{"formula": "MgNb2RuSe6", "sg": "C2/m", "xc": "r2SCAN+rVV10", "average volume per atom [A^3/atom]": 21.4}
{"formula": "FeTiAsSe2", "sg": "C2/m", "xc": "r2SCAN+rVV10", "average volume per atom [A^3/atom]": 18.8}
{"formula": "Pt2TiSiS6", "sg": "Cmcm", "xc": "r2SCAN+rVV10", "average volume per atom [A^3/atom]": 19.0}
{"formula": "thallium antimony telluride", "sg": "R-3m", "measured": "volume = 32.93 Å³/atom (diffraction)", "xc": "r2SCAN+rVV10", "average volume per atom [A^3/atom]": 33.5}